Calculated properties

Task: estimate the r²SCAN+D3(BJ) result for Fe3GeTe2 [P63/mmc].
Answer: volume 19.4 Å³ per atom

Task: estimate the WC result for the (110) surface of Y5Ag [P4/mmm] (10.0 Å film).
Answer: density of electronic states g(E) within roughly 0.2 eV on either side of the Fermi level 1.734 states/eV per atom

Q: What does r²SCAN-L give for beta-molybdenum diboride?
A: The density of electronic states g(E) within roughly 0.4 eV on either side of the Fermi level is 0.300 states/eV per atom.

Q: What does r2SCAN give for a Re dopant on a Mo site in molybdenum monophosphide (MoP) [P3m1, trigonal] (substitution level 1/18)?
A: The length of lattice vector a is 3.235 Å, the c-axis lattice parameter is 3.174 Å, the average nearest-neighbor distance at the 6-coordinate dopant site is 2.445 Å and the relative change in volume per atom is -0.231 %.

Task: estimate the HSE06 result for Fe12CoNi3 [Pm-3m].
Answer: magnetization M 2.43 μ_B/atom

Task: estimate the PBEsol result for a neutral Nb vacancy in Ta2NbIr [P42/mmc] (32-atom cell).
Answer: density of electronic states g(E) within roughly 0.4 eV on either side of the Fermi level 0.672 states/eV per atom

Q: What does HSE06 give for a (001) film of YCoAl2 (about 14 Å thick)?
A: The calculated Eg is 0.00 eV.

Q: What does HSE06 give for CoFeNi5Pd2 [Cm, monoclinic]?
A: The calculated Eg is 0.00 eV.

Task: estimate the PET-MAD-S 1.6 (machine-learned potential) result for the InRu4Sc5(110) surface [P4/mmm, tetragonal] (film thickness 6.8 Å).
Answer: γ_surf 1.96 J m-2

Q: What does BLYP give for Au2SnBi [Pmmn] (remark: doubtful: it includes the strain energy of another functional's geometry)?
A: The formation enthalpy is -0.04 eV atom⁻¹.

Task: estimate the PBEsol result for Y substituting for Sr (site 1 of 2) in alpha-SrSiO3 [C2/c] (1 in 6).
Answer: substitutional energy 1.63 eV

Q: What does LDA give for a neutral native B interstitial in B2CV5 [I4/mcm, tetragonal] (simulation box of 32 atoms)?
A: The density of electronic states g(E) within roughly 0.4 eV on either side of the Fermi level is 0.432 states/eV per atom.

When MoSSe (Janus 1H monolayer, P3m1) is measured, the optical gap is 1.75 eV (monolayer, 77 K, photoluminescence).
Task: estimate the HISS+SOC result for a sheet of MoSSe [Pnnm] (2 layers).
Answer: calculated Eg 1.97 eV

Task: estimate the GAM result for an Ir dopant on a vanadium site in cubic hafnium vanadate [Pa-3, cubic] (substitution level 1/8).
Answer: calculated ε(lowest unoccupied) − ε(highest occupied) 0.685 eV

Task: estimate the r2SCAN result for the BiCoLa3(100) surface [I4/mcm, tetragonal] (film thickness 14.9 Å).
Answer: ⟨dNN⟩ 2.705 Å, film thickness t from the outermost nuclear positions 14.16 Å and shortest interatomic distance 2.274 Å

Q: What does r2SCAN give for CuIr2Sc3 [Cmmm, orthorhombic]?
A: The length of lattice vector a is 4.595 Å, the unit-cell edge length b is 13.81 Å and the c-axis lattice parameter is 3.158 Å.

Task: estimate the r2SCAN result for a Si dopant on a Ge site in AgCaGeNi [P4/nmm, tetragonal] (substitution level 1/8).
Answer: density of electronic states g(E) within roughly 0.4 eV on either side of the Fermi level 0.565 states/eV per atom

Q: What does HSE06 give for a Co dopant on a Cr site in Cr2O8PbTl2 [R-3m, rhombohedral] (substitution level 1/4) (remark: doubtful: the run may have ended in a false, metastable or unconverged electronic or spin state)?
A: The calculated largest eigenvalue gap in the neighborhood of the Fermi level is 1.684 eV, the net spin magnetic moment per cell is 0.500 μ_B and the maximum local spin moment is 0.106 μ_B.

Q: What does LDA give for a Ga dopant on a Ge site (site 2 of 4) in Ge4Sn3 [R-3m, rhombohedral] (substitution level 1/24)?
A: The density of electronic states g(E) within roughly 0.4 eV on either side of the Fermi level is 0.119 states/eV per atom.

Q: What does HSE06 give for FHfS2Tl [P2_1/m, monoclinic]?
A: The length of lattice vector a is 8.010 Å, the unit-cell edge length b is 3.694 Å and the c-axis lattice parameter is 8.630 Å.

Q: What does PBEsol give for a Sb dopant on a Cu site in Ba2CuO3 [Immm, orthorhombic] (substitution level 1/5) (remark: doubtful: the average over energy may be far from the value at the Fermi level itself, and can even change the other way)?
A: The density of electronic states g(E) within roughly 0.4 eV on either side of the Fermi level is 0.123 states/eV per atom.

Q: What does HSE12s give for CoMn2O4S2 [Cm, monoclinic]?
A: The maximum local spin moment is 3.100 μ_B.

Task: estimate the HSE06 result for a neutral native Pd interstitial in InPdPtY [P6_3mc, hexagonal] (supercell size: 32 atoms, reference: pure elements) (remark: doubtful: it includes the strain energy of another functional's geometry).
Answer: formation energy E_f -0.43 eV

Q: What does r2SCAN give for Ni3Si4 [R-3m, rhombohedral]?
A: The formation enthalpy is -0.37 eV atom⁻¹.